First-principles data

Hf3TiB8 (P6/mmm); PET-OMAD-S (machine-learned potential); bulk modulus B0: 229 GPa
rock-salt KF, at 5 GPa; PBEsol; bulk modulus B0: 58 GPa; vs observed: KF (rocksalt, Fm-3m) at ambient pressure: bulk modulus 31 GPa (adiabatic)
trigonal ordered In₀.₅Ga₀.₅P (P3m1), +3.6% uniaxial strain along [0001], other dimensions held; PET-OMAD-S (machine-learned potential); E_strain: 13.25 meV atom⁻¹; σ (uniaxial, tension positive): 5.012 GPa
rock-salt SnAs; r2SCAN; volume: 24 Å³/atom
tetragonal Ag1 Al1 Co2 (P4/mmm); PBEsol; electronic DOS in a window of about ±0.2 eV centered on the Fermi energy: 1.187 states/eV per atom; avg. Fermi velocity vF: 1.863 10⁵ m/s; spin polarization near the Fermi level: -78.19 %; arithmetic mean of the Voigt and Reuss shear moduli: 67.96 GPa; Young's modulus E in the Hill approximation: 180.3 GPa; second-order elastic constant C11: 237.8 GPa
SrRh2 (Fd-3m); PET-OMAD-S (machine-learned potential); polycrystalline longitudinal elastic wave velocity vl: 4.566 km s⁻¹; transverse sound velocity vt of the polycrystalline aggregate: 2.229 km s⁻¹; elastic Debye temperature θD: 282.4 K; vs observed: Debye temperature 250 K (cubic Laves phase C15 (MgCu2 type), ceramic, calorimetric, specific heat)
trigonal Al2 C2 Hf3 W1 (P3m1); PET-MAD-S 1.6 (machine-learned potential); second-order elastic constant C44: 127.5 GPa; Hill-averaged Poisson ratio: 0.190; polycrystalline longitudinal elastic wave velocity vl: 5.321 km s⁻¹; transverse sound velocity vt of the polycrystalline aggregate: 3.292 km s⁻¹; elastic Debye temperature θD: 434.0 K
rock-salt NbC (Fm-3m), +0.8% biaxial strain in the (111) plane; MEAM (force field); volume: 12 Å³/atom; vs observed: unstrained NbC (Fm-3m): volume 11.16 Å³/atom (diffraction)